Calculated properties

crystal & space group & system & functional & remark & result & experiment \\
\hline
NbPt3S6Se2 & P2/m & - & GFN1-xTB (tight binding) & - & atomic volume 17.1 Å³ per atom & - \\
lithium orthotellurate & R-3 & under biaxial strain of +3.6% in the (0001) plane, other dimensions fixed & DFT (PBE) & - & electron effective mass 0.69 m_0 & - \\
TaSi5C6 & P3m1 & - & PET-OMat-S (machine-learned potential) & doubtful: the cell is unstable against strain in DFT & elastic constant C44 87.71 GPa & - \\
Co2NaK3F8 & P-3m1 & - & PBE+U & - & unit-cell parameter a 6.064 Å; c-axis lattice parameter 7.673 Å & - \\
V3C2F & P-4m2 & -2.4% biaxial strain in the (001) plane & PET-OMat-S (machine-learned potential) & - & atomic volume 10.6 Å³ per atom & - \\
tetragonal BiOBr & P4/nmm & +1.5% uniaxial strain along [100] & HSE03 & - & theoretical lowest direct bandgap 2.999 eV & unstrained BiOBr (P4/nmm): smallest direct gap = 3.0 eV (293 K, optical absorption) \\
Mg3SSeTe & Imm2 & - & DFT (PBE) & doubtful: it includes the strain energy of another functional's geometry & heat of formation -1.16 eV atom⁻¹ & - \\
rock-salt lutetium nitride & - & biaxial ε∥ = +0.8%, (001) plane & DFT (PBEsol) & without LO-TO splitting & top zone-centre optical mode 245 cm-1 & LuN (Fm-3m): highest zone-centre phonon = 273 cm⁻¹ (film, far-infrared FTIR) \\
GaCo3Mn3Ge & P4mm & - & rSCAN & - & magnetization M 1.53 μB per atom & - \\
beta-silicon nitride & - & +3.6% strain along the [1-100] axis, no transverse cell relaxation & r2SCAN meta-GGA & doubtful & electron effective mass 0.70 m_0 & Si3N4 (amorphous): electron mass = 0.5 m_e (film, approximate value) \\
manganese sulfate & Cmcm & uniaxial strain ε = +2.4% along [010] & DFT (PBE) & - & maximum local spin moment 4.546 Bohr magnetons; strain energy 1.470 meV per atom; uniaxial stress (+ tensile, − compressive) 1.902 GPa & MnSO4 (Cmcm): ordered moment = 4.8 μB (for Mn, at 4.2 K, by neutron diffraction, on a polycrystal) \\
Cr2Nb2CN & P4mm & - & r2SCAN meta-GGA & - & atomic volume 11.3 Å³ per atom & - \\